Computed values

ZnCuPdLa in R3m, No. 160; HISS; bulk modulus 74 GPa
CuYS2 in P3m1, No. 156; DFT-LDA; volume 18.9 Å³ per atom; vs measured: CuYS2 (Pnma): volume 21.06 Å³/atom (diffraction)
ZrMgNa2Se4 in P2/m, No. 10, ε_biax = +1% in the (010) plane, all other strains zero; HSE; theoretical band gap 1.50 eV
Zn2CdCu3Te6 in P3m1, No. 156; GGA-PBEsol; volume 26.9 Å³ per atom
PdSiF6 in R-3m, No. 166; MS0 (remark: doubtful: it relaxed to a cell whose proportions differ from the given one's by over 8%); formation energy -2.08 eV per atom
SrSnO3 in Imma, +6.75% shear strain between [001] and [100]; DFT-LDA; energy relative to the unstrained cell 8.172 meV/atom; shear stress 3.341 GPa
titanium mononitride (TiN), biaxial ε_∥ = +1%, (111) plane; DFT-LDA (remark: without LO-TO splitting); highest zone-center phonon 542 cm⁻¹
Al3Cu4W in I4/mmm, No. 139; SevenNet-l3i5 (machine-learned potential) (remark: without LO-TO splitting); highest zone-center phonon 328 cm⁻¹
TeAsBr in P3m1, No. 156; rVV10; theoretical band gap 0.74 eV
Sc3C2 in P-3m1, No. 164, at 5 GPa; MACE-MPA-0 (machine-learned potential); lowest optical phonon at the zone centre (negative if imaginary) 146.9 cm⁻¹
AlCuSiSe4 in I-4, No. 82; OFR2 (remark: doubtful); hole mass (harmonic mean over directions) 0.529 m_e
HgZn3SeTe3 in Pmm2, +2.25% shear strain between [100] and [010]; SevenNet-l3i5 (machine-learned potential); energy relative to the unstrained cell 0.484 meV/atom; shear stress 0.231 GPa